Formula, Symmetry, System, Theory, Remark, Work function [eV], experiment
Li₃Ga₂, No. 166, "(0001) facet, slab thickness = 4.6 Å", DFT-r2SCAN, -, 2.77, -
Mo₄Ag, No. 69, "(010) facet, slab thickness = 6.6 Å", DFT-PBE, -, 4.61, -
HfVO₄, No. 65, "(010) facet, slab thickness = 13.2 Å", r2SCAN+D3(BJ), -, 5.34, -
face-centered tetragonal In, -, "(100) facet, slab thickness = 5.0 Å", DFT-PBEsol, -, 4.19, In (I4/mmm): work function = 4.12 eV
rutile-type WO₂, -, "(001) facet, slab thickness = 5.3 Å", DFT-PBEsol, -, 3.85, WO2 (P21/c): work function = 4.95 eV
NbVC, P3m1, "(11-20) surface, 4.5 Å film", DFT-PBEsol, -, 3.60, -
ordered GeS₀.₅Se₀.₅, -, "Al substitutional on Ge (AlGe) (next to 2 S and 1 Se) in a sheet, doped with 12.5% aluminum", DFT-PBE, doubtful, 3.30, -
W2MoSi6, C222, "(001) surface, 6.6 Å film", DFT-PBE, -, 4.26, -
Mo₂As₂O, No. 166, "(0001) facet, slab thickness = 12.6 Å", DFT-r2SCAN, -, 4.82, -
γ-MoC, P-6m2, "(11-20) surface, 5.8 Å film", DFT-PBEsol, -, 4.10, MoC (phase not stated): work function = 3.8 eV
alpha-Ta, -, "(110) facet, slab thickness = 14.1 Å", DFT-PBEsol, -, 4.83, "work function = 4.8 eV (bcc, (110) face)"
Al2Cu, P2/m, "(001) surface, 19.6 Å film", DFT (LDA), -, 4.46, -